DFT results

DFT-PBEsol gives AlGa₂N₃ (space group I4̄m2) a V/N of 11.1 Å^3/atom.
hybrid DFT (HSE06) gives WTiCo₂O₈ (space group Amm2) (in the Co₂ZrWO₈ lattice) a max. atomic spin moment m_s of 2.950 μB.
DFT-PBEsol gives In₃Cu (space group C2/m) a minimum pair distance r_min around Cu sites of 2.674 Å.
DFT-PBE gives CoWAs (space group P4/nmm) (in the MnCoAs lattice) a calculated VBM–CBM gap of 0.00 eV.
vdW-DF-cx predicts that B2 tin antimonide has a formation energy from the elements of 0.05 eV atom⁻¹.
DFT-PBE gives Pd (palladium) (space group Fm3̄m) (P = 3 GPa) a DOS within ~0.2 eV of E_F of 2.226 states/eV per atom and a mean carrier speed at the Fermi energy of 2.821 10⁵ m/s.
PW91 predicts that Cr₂Mo₄CN (space group P3̄m1) (remark: doubtful) has a calculated VBM–CBM gap of 0.00 eV.
DFT-PBE predicts that CdHgCl4 (space group C2/m) (remark: doubtful: it includes the strain energy of another functional's geometry) has a formation energy from the elements of -0.83 eV atom⁻¹.
revPBE+D3 gives Ga₂AsP (space group Cm) (+1% [001] uniaxial strain) a hole effective mass m_h* harmonically averaged over directions of 0.194 m0.
GW (G₀W₀@LDA) predicts that NbKS₃ (space group R3m) has a calculated VBM–CBM gap of 1.56 eV.
GW (G₀W₀@PBE) gives SiGe (space group P3m1) a calculated VBM–CBM gap of 0.81 eV. As measured, Si0.5Ge0.5 (alloy, amorphous) has an optical gap of 1.45 eV (film, hydrogenated a-Si,Ge:H, about 50 at.% Ge, glow discharge, Tauc plot).
DFT (LDA) predicts that Na2Bi2S3Se (space group Imm2) (-0.8% uniaxial strain along [001]) (remark: doubtful: the k-points may have missed a band edge, or a crossing of bands) has a calculated direct gap E_g,dir of 0.611 eV.
RPBE predicts that Bi₂AuSb₂ (space group Aea2) (in the AuSn₂Sb₂ lattice) (remark: doubtful) has a DOS within ~0.2 eV of E_F of 0.480 states/eV per atom.
GFN1-xTB (tight binding) gives GaP (space group R-3m) a G_H of 33.26 GPa, a Young's modulus (Voigt–Reuss–Hill average) of 84.14 GPa, a relative energy E_rel (reference: Pa3̄ structure) of -18.65 meV/atom, a VRH Poisson's ratio of 0.265, an empirical Vickers hardness estimate of 5.022 GPa and a polycrystalline P-wave velocity of 5.413 km s⁻¹. In the lab, GaP (F-43m) shows a shear modulus of 56.5 GPa, a Young's modulus of 140 GPa, a Poisson's ratio of 0.31 (single crystal), a Knoop hardness of 8.34 GPa and a longitudinal speed of sound of 6.32 km/s (298 K).
DFT (r2SCAN) gives L12 Fe₃Pd (space group Pm3̄m) a net magnetic moment μ of 2.28 μB/atom.
PET-OMat-S (machine-learned potential) gives Al₂Zn₂K (space group I4/mmm) (remark: doubtful: it relaxed to a cell whose proportions differ from the given one's by over 8%) a G_H of 8.85 GPa, a Young's modulus (Voigt–Reuss–Hill average) of 24.48 GPa, an elastic stiffness constant C11 of 65.39 GPa, an elastic stiffness constant C12 of 4.59 GPa, an elastic stiffness constant C13 of 28.96 GPa and an elastic stiffness constant C33 of 61.22 GPa.
DFT-PBEsol gives MnPt (space group R3̄m) (remark: not the ground state) a volumetric mass density of 14.38 g/cc, an average nearest-neighbor distance of 2.666 Å, a lattice parameter a of 2.807 Å, a c-axis length of 12.70 Å and a minimum pair distance r_min around Pt sites of 2.666 Å.
rSCAN predicts that VBr2 (space group P-3m1) (remark: not the ground state) has a max. atomic spin moment m_s of 2.574 μB.
DFT-PBEsol gives FePtNi2 (space group Pmm2) (+0.75% uniaxial strain along [100]) a V/N of 12.0 Å^3/atom.
WC predicts that CoNiNa₂As₂ (space group P4̄m2) (-2.25% equibiaxial strain in (110)) has a DOS within ~0.2 eV of E_F of 0.684 states/eV per atom, a spin polarisation near the Fermi level of -3.51 % and a max. atomic spin moment m_s of 1.125 μB.
MACE-MPA-0 (machine-learned potential) predicts that Fe2PdPt3Ni2 (space group Pmmm) has a formation energy from the elements of -0.18 eV atom⁻¹.
DFT-PBE gives Ti₂HfBa₃O₉ (space group Pmm2) a calculated VBM–CBM gap of 2.15 eV.
rev-vdW-DF2 predicts that MoTa₃ (space group P2/m) has a V/N of 17.3 Å^3/atom.
DFT-PBEsol predicts that PdPt₃Si₂ (space group Amm2) (-1% equibiaxial strain in (010)) has a DOS within ~0.4 eV of E_F of 0.182 states/eV per atom, an E(ε) − E(0) of 1.717 meV/atom and a mean in-plane stress σ_∥ (positive = tensile) of -1.976 GPa.